DFT results

Measurements on LiTaO3 (R3c) find a band gap of 4.7 eV. HSE06+D3(BJ) predicts that ferroelectric LiTaO3 (R3c, No. 161) has a computed widest gap near the Fermi level of 5.391 eV and a computed gap between filled and empty levels of 5.391 eV. PBEsol gives In at the Sn position (site 2 of 2) in NaBiSn2O6 (R3, No. 146) (1 in every 6 substituted) a substitution energy of 1.5 eV. As measured, undoped AlAs (cubic, F-43m) has a band gap of 2.16 eV (indirect). PBE gives a neutral Li interstitial in zinc-blende AlAs (F-43m) (32-atom cell) a computed widest gap near the Fermi level of 1.438 eV and a computed gap between filled and empty levels of 0.000 eV. r²SCAN gives Ga4Al2N5P (P3m1, No. 156) a lattice constant a of 3.260 Å and a lattice constant c of 16.17 Å. PBEsol gives Co2GaAl2(11-20) surface (P3m1, No. 156) (6.0 Å thick film) a surface energy of 1.9 J/m². MEAM (force field) predicts that NiCu4 (C2/m) has a shear modulus (Hill average) of 58.72 GPa and a Young's modulus (Hill average) of 155.9 GPa. HSE06 gives Ga at the Be position in BeCdHgSe3 (P3m1, No. 156) (1 in every 4 substituted) a computed widest gap near the Fermi level of 0.206 eV and a computed gap between filled and empty levels of 0.000 eV. PBEsol predicts that a neutral Ga antisite on the P site (site 5 of 5) in Ga4Al2P5As (Pmm2, No. 25) (supercell of 48 atoms) (remark: doubtful: the moment doesn't fit the electron count, so bands are partly filled on this k-mesh) has a net spin moment of the cell of 0.669 μB and a largest spin moment on one atom of 0.071 μB. LDA predicts that CdSnI3Br (Cm, No. 8) has a hole mass (harmonic mean over directions) of 0.935 m_e. MS2 predicts that the (001) surface of rock-salt ZnO (Fm-3m) (4.3 Å film) (remark: doubtful: it includes the strain energy of another functional's geometry) has a surface energy of 0.8 J/m². rSCAN gives NaSnSb (P63mc, No. 186) a volume of 32 Å³ per atom. HSE06@PBE predicts that the (010) surface of SnGeTe2 (Cm) (12.9 Å film) has a computed band gap of 1.0 eV. WC gives Bi2Se3(100) surface (Pnma, No. 62) (5.8 Å thick film) an electron affinity of 4.5 eV. HSE06@PBE predicts that CaFCl(11-20) surface (P63/mmc, No. 194) (5.9 Å thick film) has an ionization potential of 8.0 eV. When LuTaO4 (P2/c) is measured, the volume is 11.92 Å³/atom (diffraction). SevenNet-0 (machine-learned potential) predicts that LuTaO4 (Pc, No. 7) has a volume of 12 Å³ per atom. vdW-DF-cx predicts that IrO2(100) surface (P42/mnm, No. 136) (9.0 Å thick film) has a work function of 6.4 eV. PBEsol predicts that ZrCuSiP(100) surface (P4/nmm, No. 129) (5.3 Å thick film) has a work function of 4.7 eV. PBE+D3(BJ) gives Al at the Zn position (site 3 of 4) in ordered Mg0.5Zn0.5O (P3m1, No. 156) (1 in every 12 substituted) a computed gap between filled and empty levels of 0.000 eV. PBEsol gives ordered InAs0.5Sb0.5(11-20) surface (P3m1, No. 156) (6.7 Å thick film) a mean distance to the nearest neighbour of 2.675 Å, a distance between the film's outermost nuclei of 5.166 Å and a shortest distance between two atoms of 2.606 Å. PET-MAD-S 1.6 (machine-learned potential) predicts that Ga substituting for Si (site 2 of 3) in TaSiC2 (P3m1) (1 in 12) has a substitution energy of 1.0 eV. PBE predicts that the (010) surface of SnSiO4 (Cmmm) (13.0 Å film) has an ionization potential of 7.3 eV. BLYP gives GeSi2(001) surface (C2/c, No. 15) (d_slab = 9.7 Å, hydrogen termination) an ionization potential of 4.4 eV. PBE predicts that YScTa2O8 (P2) has a lattice constant a of 4.981 Å, a lattice constant b of 5.777 Å and a lattice constant c of 5.235 Å. PBE+D3(BJ) gives a free-standing 2D crystal of Bi2TeSe2 (C2/m, No. 12) (1L) a cleavage energy of 0.4 J/m².